DFT results

r2SCAN meta-GGA predicts that CaLaY2 [R-3m] has a permittivity at 633 nm (ε1) of -8.5 and a permittivity at 633 nm (ε2) of 16.
r2SCAN+U predicts that triclinic bismuth manganese vanadium oxide (BiMnVO5) [P-1] has a Neel temperature of 34 K, a mean field temperature of 67 K, a Curie Weiss temperature of -18 K, a magnon bandwidth of 9.4 meV, a fastest magnon speed of 2.6 km/s and a slowest magnon speed of 0.45 km/s. Experiment gives it a Néel temperature of 11.5 K (roughly, by magnetic susceptibility and heat capacity).
r2SCAN+rVV10 shifted to the HSE06 gap gives rhombohedral Ba2BN2Br [R-3m] an onset of direct absorption at 1 per μm of 4.58 eV, a calculated onset above band gap of 1.24 eV, an onset of direct absorption at 10 per μm of 4.74 eV, a direct absorption at 589 nm of 0.00 per μm and an efficiency of an ideal solar cell 0.5 μm thick by direct absorption of 0.0 %.
r2SCAN meta-GGA predicts that monoclinic lanthanum platinum germanide (LaPtGe3) [P2/m] has an interband ε2 (3 eV) of 15 and an interband ε2 (5 eV) of 9.4.